Within PBEsol, aluminum gallium magnesium oxide (AlGaMgO4) [R3m, No. 160] (at a pressure of 6 GPa) is found to have an electron effective mass of 0.32 m_e. Within RPBE, FeCo2Ni [P4/mmm] (-1% uniaxial strain along [100]) is found to have a calculated energy band gap of 0.00 eV. RuCo3GeSi3 [R3] was studied in PET-OMat-S (machine-learned potential), where its formation energy from the elements equals -0.49 eV per atom. 1T-PtTe2 was studied in PBE+D3(BJ), where its c33 equals 77.92 GPa, its c44 equals 47.38 GPa, its Poisson's ratio (Hill) equals 0.254, its longitudinal wave speed cL in a polycrystal equals 3.527 km s⁻¹, its aggregate shear-wave velocity VS equals 2.025 km s⁻¹ and its Debye temperature from elastic constants equals 232.2 K. Within MACE-MPA-0 (machine-learned potential), PdRuCo4Pt2 intermetallic [P2/m, No. 10] is found to have a formation energy from the elements of 0.06 eV per atom. Within LDA, 24R-SiC ((0001) plane strained biaxially by +3.6%, remaining dimensions unchanged) is found to have a calculated lowest direct bandgap of 2.721 eV. Experiment gives unstrained SiC (cubic, F-43m) a smallest direct gap of 6.0 eV (300 K). cubic SnBaO3 (uniaxially strained by +1% along [111]) was studied in rigid-ion Morse (force field), where its average volume per atom equals 14.1 Å³ per atom. In experiments on unstrained SnBaO3 (Pm-3m), the volume is 13.87 Å³/atom (diffraction). SnHgSiO [R3m, No. 160] was studied in PBE (remark: without LO-TO splitting), where its ω_max(Γ) equals 521 cm⁻¹. Within PBEsol+D3, ordered GaP0.25As0.75 [R3m, No. 160] (under biaxial strain of +1% in the (0001) plane) is found to have a calculated energy band gap of 0.36 eV. In experiments on GaP0.25As0.75 (alloy, F-43m), the band gap is 1.72 eV (film, photoluminescence). Within PBE+D3(BJ), niobium selenide (NbSe2) [R-3m, No. 166] is found to have a mass per unit volume of 6.515 g cm⁻³, a nearest-neighbor distance averaged over all atoms of 2.597 angstrom, a lattice parameter a of 3.416 angstrom, a c-axis length of 18.98 angstrom and a mean bond length between the Se site and its 3 nearest neighbours of 2.597 angstrom. As measured, NbSe2 (P63/mmc) has a density of 6.3 g/cm³. Within PBEsol, ruthenium antimonide (Ru3Sb) [Pm-3m, No. 221] is found to have an average volume per atom of 14.9 Å³ per atom. Within r2SCAN+rVV10, PbGe3Se4 [Pm, No. 6] is found to have an average volume per atom of 24.9 Å³ per atom. Within PBE, lithium titanium oxide (Li4TiO4) [Cmcm, No. 63] (uniaxially strained by +0.5% along [001]) is found to have a calculated energy band gap of 4.63 eV. Mn6AuGaC2 [P4/mmm] (+1% biaxial strain in the (100) plane, other dimensions held) was studied in PW91, where its DOS at the Fermi level equals 0.646 states/eV per atom, its spin polarisation near the Fermi level equals -27.98 % and its maximum atom-resolved spin moment equals 3.150 μB. yttrium scandium indium nitride (Y2ScInN4) [R-3m, No. 166] was studied in PET-OMat-S (machine-learned potential), where its formation energy from the elements equals -1.30 eV per atom. Within PBEsol, ordered AlP0.25As0.75 [R3m, No. 160] is found to have a directionally averaged hole effective mass (harmonic mean) of 0.272 m_e, a G_Hill of 40.90 GPa, a VRH Young's modulus of 104.0 GPa, a c11 of 138.2 GPa and a c12 of 48.67 GPa. Within WC, hafnium platinum sulfide (HfPtS4) [P2/m, No. 10] is found to have an electron effective mass of 0.43 m_e. Within PBE, Co3Fe3AsP2 [Pm, No. 6] is found to have a calculated energy band gap of 0.00 eV. LuTaPtZn intermetallic [P4mm, No. 99] (at the lattice parameters of ZrTaPtZn) was studied in r2SCAN, where its nearest-neighbor distance averaged over all atoms equals 2.757 angstrom and its mean bond length between the Lu site and its 10 nearest neighbours equals 2.913 angstrom. FeSi-type CrSi (under biaxial strain of +2% in the (001) plane) was studied in r2SCAN, where its average volume per atom equals 12.2 Å³ per atom. In the lab, unstrained CrSi (P213) shows a volume of 12.33 Å³/atom (diffraction). Within PBE+D3(BJ), ordered Hf0.5Ti0.5O2 [P-3m1, No. 164] is found to have a formation energy from the elements of -3.01 eV per atom. Experimentally, HfTiO4 (orthorhombic alpha-PbO2 type, disordered, Pbcn) has a formation enthalpy of -2034 kJ/mol (powder, 298 K, oxide-melt solution calorimetry with tabulated oxide enthalpies). Within SevenNet-0 (machine-learned potential), LuIn3 intermetallic [Pm-3m, No. 221] is found to have a formation energy from the elements of -0.34 eV per atom. Within PBE, NaP2BiSe6 [P21, No. 4] (under biaxial strain of -1% in the (001) plane) (remark: doubtful: the k-points may have missed a band edge, or a crossing of bands) is found to have an electron effective mass of 0.90 m_e. GeBiGaTe4 [I-4m2, No. 119] was studied in PBEsol, where its calculated energy band gap equals 0.00 eV.